* LaRe2Si2 in I4/mmm: r2SCAN energy of formation -0.46 eV per atom
* Cu₂ZnGeTe₄ in Pmm2, temperature: 600: a constant relaxation time in r2SCAN with spin-orbit coupling Seebeck coefficient without doping at 600 K -21 μV/K
* Rb2NaAlSb2 in Ibam: r2SCAN+rVV10 density 3.78 g/cm³, energy above competing phases -64 meV/atom, cohesive energy 2.63 eV/atom
* LiBrCl₂ in C2/m: r2SCAN+rVV10 volume 22.6 Å³ per atom
* CsCl-type TlBr in Pm-3m: HSE06 theoretical least direct gap 2.46 eV [experimental value: smallest direct gap 3.05 eV (optical)]
* antifluorite lithium telluride: r2SCAN+rVV10 energy of formation -1.18 eV per atom [experimental value: formation enthalpy -85 kcal/mol (298 K)]
* ZrPdSn in F4̄3m: r2SCAN+rVV10 net moment 0.00 μB per atom
* Ca₂ScAsS₂ in I4/mmm: HSE06 energy of formation -2.00 eV per atom
* Ca₃InAs₃ in Pnma: BEEF-vdW volume 26.9 Å³ per atom
* CaBeSi in P6̄m2: r2SCAN+rVV10 volume 18.9 Å³ per atom
* CsK3Se2 in Pn-3m: r2SCAN+rVV10 volume 40.6 Å³ per atom
* Cs₂CdH₄ in I4/mmm: the Bethe-Salpeter equation (on r2SCAN's bands) binding energy of the lowest singlet exciton by the Bethe-Salpeter equation 0.269 eV, height of the first bright exciton above the lowest singlet 1 meV, separation of the lowest singlet from the first that isn't dark 1 meV
* CaBeZnAs₂ in P3m1: r2SCAN volume 19.4 Å³ per atom
* strontium bromide in Pmn2₁: evGW0 theoretical band gap 7.07 eV
* nickel disulfide in P4̄m2: r2SCAN density 3.60 g/cm³, energy above competing phases 524 meV/atom, cohesive energy 3.43 eV/atom, states at Fermi level 1.03 per eV per atom [experimental value: NiS2 (Pa-3): density 4.45 g/cm³ (pycnometry)]
* ThAg2P2 in P-3m1: r2SCAN static permittivity 23.9
* RbSeO₂F in P3₁: DD-RSH-CAM with spin-orbit coupling theoretical band gap 6.81 eV
* Cu3VSe2S2 in Cmm2: r2SCAN volume 20.6 Å³ per atom
* Ce₂ZrO₆ in P3̄m1: r2SCAN theoretical least direct gap 2.09 eV
* KBa₃Bi₄O₁₂ in Im3̄m: r2SCAN density 7.59 g/cm³, energy above competing phases 1 meV/atom, cohesive energy 4.34 eV/atom, states at Fermi level 0.10 per eV per atom
* Th₃Zr₂BBi₃ in P6₃/mcm: r2SCAN+rVV10 energy of formation -0.63 eV per atom
* tsumoite (bismuth monotelluride): r2SCAN plasmonic quality −ε1/ε2 at 1550 nm 0.00, reflectance at 1550 nm 59 %, contrast of the reflectance between polarisations at 1550 nm 3 points
* Mo₅SiP₂ in I4/mcm: r2SCAN root-mean-square Fermi velocity 2.90 10⁵ m/s
* Li₃HgSe in P4/nmm: r2SCAN+rVV10 volume 18.2 Å³ per atom